crystal & symmetry & system & theory & remark & result & experiment \\
\hline
Ta6MoW4Fe & Imm2 & - & HSE06 & - & formation energy per atom 0.0 eV/atom & - \\
HgSnAs2 & Cm & - & PBEsol+D3(BJ) & - & N(E) within ~0.2 eV of EF 0.228 states/eV per atom; mean Fermi velocity ⟨vF⟩ 4.417 10⁵ m/s & - \\
Pt4FeZn3 & I4/mmm & - & SevenNet-l3i5 (machine-learned potential) & - & Hill shear modulus 43.41 GPa; E_Hill 120.8 GPa; c11 234.8 GPa; c12 159.6 GPa; c13 161.1 GPa; c33 228.4 GPa & - \\
HfIrCuIn & F-43m & - & PET-OMat-S (machine-learned potential) & - & Hill shear modulus 33.65 GPa; E_Hill 94.23 GPa; c11 170.8 GPa; c12 151.1 GPa; c44 71.45 GPa; polycrystalline Poisson's ratio ν (Hill average) 0.400 & - \\
Cs2MnF4 & I4/mmm & - & WC & - & total magnetic moment per atom 0.7 Bohr magnetons per atom & - \\
ZrFeSb & P63mc & - & SevenNet-0 (machine-learned potential) & - & Hill shear modulus 33.79 GPa; E_Hill 92.74 GPa; c11 172.5 GPa; c12 122.4 GPa; c13 92.11 GPa; c33 145.0 GPa & - \\
cubic spinel MgV2O4 & - & - & LAK & not the ground state & N(E) within ~0.4 eV of EF 0.506 states/eV per atom; spin polarization around the Fermi energy 99.94 %; largest atomic spin magnetic moment 1.844 μ_B & ordered moment = 0.47 μB (for V, the component along c, at a low temperature, by neutron diffraction, on a single crystal) \\
fct FePt & - & +3% [110]/[001] shear strain & PBEsol & - & total magnetic moment per atom 1.6 Bohr magnetons per atom & unstrained FePt (P4/mmm): net moment = 1.7 μB/atom \\
ZrIrSi & Pnma & - & MS1 & - & atomic volume 16 A^3/atom & - \\
W2Ir3Co3 & P-6m2 & - & r2SCAN & - & N(E) within ~0.2 eV of EF 0.465 states/eV per atom; spin polarization around the Fermi energy 8.42 %; largest atomic spin magnetic moment 1.308 μ_B & - \\
Ba2WCuO6 & I4/mmm & +1% biaxial strain in the (001) plane & PBEsol & - & total magnetic moment per atom 0.1 Bohr magnetons per atom & - \\
InGa6P4Sb3 & Cm & uniaxial [010] strain of +1.5% & mTASK & - & onset of the high-absorption region (α ≥ 10/μm) 2.411 eV; reflectivity R(λ = 589 nm) 31.56 %; n at 589 nm 3.545; extinction coefficient κ (λ = 589 nm) 0.248; n at 193 nm 1.765; extinction coefficient κ (λ = 193 nm) 2.689 & - \\
ScZrRuIn & P4mm & - & SCAN & - & formation energy per atom -0.7 eV/atom & - \\
In2Al2NAs3 & Pmm2 & uniaxial ε_[001] = +2%, ε⊥ = 0 & mBEEF & - & N(E) within ~0.2 eV of EF 0.022 states/eV per atom & - \\
TiV2Ta3Ge3 & Amm2 & +2.25% [001]/[100] shear strain & PBEsol & - & average distance from each atom to its closest neighbor 2.540 angstrom; minimum first-shell distance around Ti 2.471 angstrom; distance from Ti to its farthest first-shell neighbor 3.023 angstrom & - \\
β-PbO & Pbcm & - & rev-vdW-DF2 & - & atomic volume 20 A^3/atom & volume = 19.08 Å³/atom (diffraction) \\
BaCu2O2 & I41/amd & uniaxial [001] strain of +2% & r2SCAN & - & atomic volume 17 A^3/atom & unstrained BaCu2O2 (I41/amd): volume = 16.48 Å³/atom (diffraction) \\
KZnN3O6 & R3 & lattice parameters set to KCdN3O6 values & SevenNet-l3i5 (machine-learned potential) & - & polycrystalline Poisson's ratio ν (Hill average) 0.370; speed of sound (longitudinal, polycrystalline) 2.585 km/s; S-wave velocity of the polycrystalline material 1.173 km/s; Debye temperature derived from elastic moduli 160.6 K & - \\
PbPtO3 & Cmcm & - & r2SCAN & - & hole effective mass mh* harmonically averaged over directions 0.865 mₑ & - \\
Zr3IrCo2 & P-3m1 & - & PBEsol & - & formation energy per atom -0.5 eV/atom & - \\
gamma-TeO2 & P212121 & - & HSE06 & - & atomic volume 16 A^3/atom & volume = 15.23 Å³/atom (diffraction) \\
Mg3Pt2In2 & R-3m & - & optPBE-vdW & - & atomic volume 20 A^3/atom & - \\
Mg2Ga2S5 & P-3m1 & +2% biaxial strain in the (0001) plane & PBEsol+D3(BJ) & - & calculated E_gap 1.1 eV & - \\
Sc2Cu2Sn & P4/mbm & - & TM & doubtful: the cell isn't fully relaxed & atomic volume 17 A^3/atom & - \\